Computed values

Within r²SCAN, the copper iron indium selenide Cu₂FeInSe₄ (space group I4̄2m) (evaluated at temperature T = 300 K) is found to have a lattice thermal conductivity (a) of 7.3 W/(m K), a lattice thermal conductivity (b) of 7.3 W/(m K) and a lattice thermal conductivity (c) of 6.9 W/(m K).

Ca5Si2N6 (space group C2/c) (at 300 K) was studied in r²SCAN, where its lattice thermal conductivity equals 2.3 W/(m K), its isotopically pure lattice thermal conductivity equals 2.4 W/(m K), its lattice thermal conductivity in 100 nm grains equals 2.1 W/(m K), its lattice thermal diffusivity equals 1.1 mm²/s, its isochoric heat capacity equals 2.16 MJ/(m³ K) and its heat capacity weighted anharmonic linewidth percent of frequency equals 2.5.

Within r²SCAN, CuMgO2 (space group Cmme) (at 600 K) is found to have a lattice thermal conductivity of 8.5 W/(m K), an isotopically pure lattice thermal conductivity of 8.6 W/(m K), a lattice thermal conductivity in 100 nm grains of 6.1 W/(m K), a lattice thermal diffusivity of 2.1 mm²/s, an isochoric heat capacity of 4.13 MJ/(m³ K) and a heat capacity weighted anharmonic linewidth percent of frequency of 3.5.

LiSr2Fe2N3 (space group C2/c) (at 600 K) was studied in r²SCAN, where its lattice thermal conductivity equals 2.7 W/(m K), its isotopically pure lattice thermal conductivity equals 2.7 W/(m K), its lattice thermal conductivity in 100 nm grains equals 2.2 W/(m K), its lattice thermal diffusivity equals 1.0 mm²/s, its isochoric heat capacity equals 2.55 MJ/(m³ K) and its heat capacity weighted anharmonic linewidth percent of frequency equals 3.9.

manganese(III) fluoride (space group C2/c) (evaluated at temperature T = 600 K) was studied in r²SCAN+U, where its lattice thermal conductivity equals 2.4 W/(m K), its isotopically pure lattice thermal conductivity equals 2.4 W/(m K), its lattice thermal conductivity in 100 nm grains equals 2.2 W/(m K), its lattice thermal diffusivity equals 0.77 mm²/s, its isochoric heat capacity equals 3.11 MJ/(m³ K) and its heat capacity weighted anharmonic linewidth percent of frequency equals 7.2.

Within r²SCAN, kiddcreekite Cu₆S₈SnW (evaluated at temperature T = 600 K) is found to have a lattice thermal conductivity of 3.0 W/(m K), an isotopically pure lattice thermal conductivity of 3.0 W/(m K), a lattice thermal conductivity in 100 nm grains of 1.8 W/(m K), a lattice thermal diffusivity of 1.5 mm²/s, an isochoric heat capacity of 2.05 MJ/(m³ K) and a heat capacity weighted anharmonic linewidth percent of frequency of 6.4.

Within r²SCAN, BS₃Sm (space group Pna2₁) (evaluated at temperature T = 600 K) is found to have a lattice thermal conductivity of 0.93 W/(m K), an isotopically pure lattice thermal conductivity of 0.93 W/(m K), a lattice thermal conductivity in 100 nm grains of 0.80 W/(m K), a lattice thermal diffusivity of 0.47 mm²/s, an isochoric heat capacity of 1.95 MJ/(m³ K) and a heat capacity weighted anharmonic linewidth percent of frequency of 6.2.

GeInS₃ (space group C2/m) (evaluated at temperature T = 600 K) was studied in r²SCAN+rVV10, where its lattice thermal conductivity equals 1.3 W/(m K), its isotopically pure lattice thermal conductivity equals 1.3 W/(m K), its lattice thermal conductivity in 100 nm grains equals 1.1 W/(m K), its lattice thermal diffusivity equals 0.71 mm²/s, its isochoric heat capacity equals 1.78 MJ/(m³ K) and its heat capacity weighted anharmonic linewidth percent of frequency equals 5.8.

the calcium copper fluoride CaCuF₄ (space group I4/mcm) (evaluated at temperature T = 300 K) was studied in r²SCAN, where its lattice thermal conductivity equals 5.1 W/(m K), its isotopically pure lattice thermal conductivity equals 5.1 W/(m K), its lattice thermal conductivity in 100 nm grains equals 3.7 W/(m K), its lattice thermal diffusivity equals 1.8 mm²/s, its isochoric heat capacity equals 2.85 MJ/(m³ K) and its heat capacity weighted anharmonic linewidth percent of frequency equals 2.8.

Within r²SCAN, Cd₂CuO₈P₂ (space group P1̄) (evaluated at temperature T = 600 K) is found to have a lattice thermal conductivity of 2.0 W/(m K), an isotopically pure lattice thermal conductivity of 2.0 W/(m K), a lattice thermal conductivity in 100 nm grains of 1.7 W/(m K), a lattice thermal diffusivity of 0.69 mm²/s, an isochoric heat capacity of 2.88 MJ/(m³ K) and a heat capacity weighted anharmonic linewidth percent of frequency of 5.2.

Within r²SCAN, neodymium aluminate perovskite (space group R3̄c) (evaluated at temperature T = 300 K) is found to have a lattice thermal conductivity of 7.8 W/(m K), an isotopically pure lattice thermal conductivity of 7.8 W/(m K), a lattice thermal conductivity in 100 nm grains of 6.2 W/(m K), a lattice thermal diffusivity of 2.7 mm²/s, an isochoric heat capacity of 2.88 MJ/(m³ K) and a heat capacity weighted anharmonic linewidth percent of frequency of 2.3. Experimentally, it has a thermal conductivity of 7.5 W/(m K) (295 K).

Cu2HgSiS4 (space group I-42m) (at 300 K) was studied in r²SCAN, where its lattice thermal conductivity (a) equals 1.7 W/(m K), its lattice thermal conductivity (b) equals 1.7 W/(m K) and its lattice thermal conductivity (c) equals 0.96 W/(m K).